{"formula": "B20 cobalt monogermanide", "case": "at 20 gigapascals", "xc": "PBE", "volume per atom [Å3/atom]": 11.3}
{"formula": "Ti₃SiO₈", "sg": "Cmmm", "xc": "rigid-ion Morse (force field)", "volume per atom [Å3/atom]": 9.9}
{"formula": "CsSnIBr2", "sg": "P4/mmm", "case": "-1% uniaxial strain along [110]", "xc": "PBE", "volume per atom [Å3/atom]": 43.9}
{"formula": "diniobium carbide", "sg": "Pbcn", "xc": "PBE", "volume per atom [Å3/atom]": 14.1}
{"formula": "B₄N₃Sb", "sg": "P6̄m2", "xc": "LDA", "volume per atom [Å3/atom]": 12.1}
{"formula": "Sn₂SrAs₂", "sg": "R3̄m", "case": "(0001) biaxial strain, ε = +1.6%", "xc": "PBEsol", "volume per atom [Å3/atom]": 27.6, "experimental value": "unstrained Sn2SrAs2 (R-3m): volume 27.27 Å³/atom (diffraction)"}
{"formula": "Sn₂MnTmMg", "sg": "P4/nmm", "xc": "PBE", "volume per atom [Å3/atom]": 24.2}
{"formula": "Ge₂InSbTe₅", "sg": "P3̄m1", "case": "P3̄m1 configuration, 0% heteroatomic pairs", "xc": "LDA", "volume per atom [Å3/atom]": 28.4}